{"compound": "antiperovskite La3InO", "method": "LDA", "bulk modulus [GPa]": 79}
{"compound": "trigonal As2 Mg2 Sr1", "space_group": "P-3m1, no. 164", "method": "r2SCAN", "mean lattice thermal conductivity at 300 K [W/(m K)]": 8.463, "lattice thermal conductivity across the c axis at 300 K [W/(m K)]": 8.702, "lattice thermal conductivity along the c axis at 300 K [W/(m K)]": 7.984, "mean lattice thermal conductivity at 300 K with a single isotope of each element [W/(m K)]": 8.574}
{"compound": "cubic Nb3 Rh1", "space_group": "Fm-3m, no. 225", "method": "PBEsol", "lowest optical phonon at the zone centre (negative if imaginary) [cm⁻¹]": 170.9}
{"compound": "BaCd4La", "space_group": "F-43m", "method": "r2SCAN", "volume [Å³/atom]": 27.9}
{"compound": "rhombohedral S2 Sn1", "space_group": "R-3m, no. 166", "system": "-1.6% biaxial strain in the (0001) plane", "method": "PET-MAD-S 1.6+D3(BJ) (machine-learned potential)", "remark": "without LO-TO splitting", "highest zone-center phonon frequency [cm-1]": 381, "experimental value": "unstrained S2 Sn1 (P-3m1): highest zone-centre phonon = 339 cm⁻¹ (single crystal, room-temperature far-infrared reflectivity)"}
{"compound": "trigonal Al2 N6 Sc3 Y1", "space_group": "P-3m1, no. 164", "method": "vdW-DF2", "volume [Å³/atom]": 11.5}
{"compound": "orthorhombic Cd7 S4 Se3", "space_group": "Imm2, no. 44", "method": "PET-MAD-S 1.6 (machine-learned potential)", "bulk modulus [GPa]": 55}
{"compound": "tetragonal Mo2 Ta1 W3", "space_group": "P4/mmm, no. 123", "method": "MACE-MPA-0 (machine-learned potential)", "shear modulus (Hill average) [GPa]": 131.1, "Young's modulus (Hill average) [GPa]": 348.7, "elastic constant C11 [GPa]": 558.0, "elastic constant C12 [GPa]": 233.1, "elastic constant C13 [GPa]": 232.3, "elastic constant C33 [GPa]": 570.6}
{"compound": "trigonal Ag1 S2 Y1", "space_group": "P3m1, no. 156", "method": "r2SCAN", "hole mass (harmonic mean over directions) [m_e]": 0.998}
{"compound": "cubic Ge1 In1", "space_group": "Fd-3m, no. 227", "method": "HISS+SOC", "calculated band gap [eV]": 0.00}
{"compound": "monoclinic Ba1 Pd2 Sn2", "space_group": "C2/m, no. 12", "system": "+0.8% uniaxial strain along [100]", "method": "r2SCAN", "remark": "without LO-TO splitting", "highest zone-center phonon frequency [cm-1]": 179}
{"compound": "tetragonal Ca1 Pb2 Sn1 Te4", "space_group": "P4/mmm, no. 123", "system": "on the lattice of SrPb2SnTe4", "method": "r2SCAN", "remark": "doubtful", "mean electronic relative permittivity": 19.01, "long-wavelength refractive index (mean over directions)": 4.361}
{"compound": "orthorhombic Cu3 Ta1 Ti2", "space_group": "Pmmm, no. 47", "method": "HSE12s", "remark": "doubtful: it relaxed to a cell whose proportions differ from the given one's by over 8%; without LO-TO splitting", "highest zone-center phonon frequency [cm-1]": 241}
{"compound": "orthorhombic Co2 In1 Zr1", "space_group": "Immm, no. 71", "method": "HISS", "density of states within about 0.4 eV of the Fermi level [states/eV per atom]": 0.304, "spin polarisation near the Fermi level [%]": -37.86, "largest spin moment on one atom [μB]": 1.903}
{"compound": "L21 ScCu2Ga", "method": "HSE06", "remark": "doubtful: it includes the strain energy of another functional's geometry", "formation energy [eV/atom]": -0.43}
{"compound": "tetragonal As1 Ti2", "space_group": "P4/nmm, no. 129", "system": "on the lattice of Sc2As", "method": "HSE06", "calculated band gap [eV]": 0.00}
{"compound": "hexagonal B1 Ga1 Ti1", "space_group": "P-6m2, no. 187", "system": "+1% biaxial strain in the (0001) plane", "method": "HSE06", "density of states within about 0.2 eV of the Fermi level [states/eV per atom]": 0.111, "energy relative to the unstrained cell [meV/atom]": 3.569, "mean in-plane stress, positive in tension [GPa]": 4.539}
{"compound": "monoclinic Ca1 Cd2 Cs2 S4", "space_group": "C2/m, no. 12", "system": "+2.4% uniaxial strain along [100], other dimensions held", "method": "HISS+SOC", "calculated band gap [eV]": 3.43}
{"compound": "monoclinic Al3 As4 Ga2 In1 Sb2", "space_group": "Cm, no. 8", "method": "r2SCAN", "volume [Å³/atom]": 25.8}
{"compound": "orthorhombic Ag1 Bi1 Se3 Sr1", "space_group": "Cmcm, no. 63", "method": "HSE06", "volume [Å³/atom]": 26.5}
{"compound": "perovskite LaLuO3", "method": "r2SCAN", "volume [Å³/atom]": 14.6}
{"compound": "monoclinic Br4 Cl3 I1 Pb4", "space_group": "Cm, no. 8", "method": "LDA", "remark": "doubtful: it includes the strain energy of another functional's geometry", "formation energy [eV/atom]": -1.24}
{"compound": "A15 Nb3Ge", "space_group": "Pm-3n, no. 223", "system": "-1.5% uniaxial strain along [110]", "method": "r2SCAN+SOC", "remark": "doubtful", "energy relative to the unstrained cell [meV/atom]": -0.322}
{"compound": "trigonal Be2 Cd2 S3 Se1", "space_group": "P3m1, no. 156", "method": "TASK", "hole mass (harmonic mean over directions) [m_e]": 0.599}
{"compound": "tetragonal Au2 Ca1 Hf1", "space_group": "P4/mmm, no. 123", "method": "r2SCAN", "density of states within about 0.2 eV of the Fermi level [states/eV per atom]": 0.654, "mean Fermi velocity [10⁵ m/s]": 4.455, "Drude plasma energy (mean over directions) [eV]": 4.770, "Drude plasma energy (in the basal plane) [eV]": 5.463, "Drude plasma energy (along c) [eV]": 2.929, "resistivity times mean free path, ρλ (mean over directions) [10⁻¹⁶ Ω m²]": 13.31}
{"compound": "monoclinic As1 Au2 Cs2 P1 Rb2", "space_group": "Pm, no. 6", "method": "PBEsol", "remark": "doubtful", "mean electron effective mass [m_e]": 0.43}
{"compound": "cubic Mn5 Sc1", "space_group": "F-43m, no. 216", "method": "TPSS", "remark": "not the ground state", "net magnetic moment [μB/atom]": 2.88}
{"compound": "cubic H6 K2 Pd1", "space_group": "Fm-3m, no. 225", "method": "PBEsol", "mean electron effective mass [m_e]": 0.58}
{"compound": "cubic Po3 S1 Sr4", "space_group": "Pm-3m, no. 221", "method": "PBEsol", "formation energy [eV/atom]": -1.56}
{"compound": "orthorhombic Ca1 Cl3 Cs2 I1", "space_group": "Immm, no. 71", "method": "r2SCAN", "remark": "doubtful", "hole mass (harmonic mean over directions) [m_e]": 1.804}
{"compound": "tetragonal Al1 In2 La1", "space_group": "P4/mmm, no. 123", "method": "vdW-DF2", "bulk modulus [GPa]": 39}
{"compound": "ScSnIO6", "space_group": "P312", "method": "WC", "remark": "doubtful: it relaxed to a cell whose proportions differ from the given one's by over 8%", "lowest optical phonon at the zone centre (negative if imaginary) [cm⁻¹]": 83.70}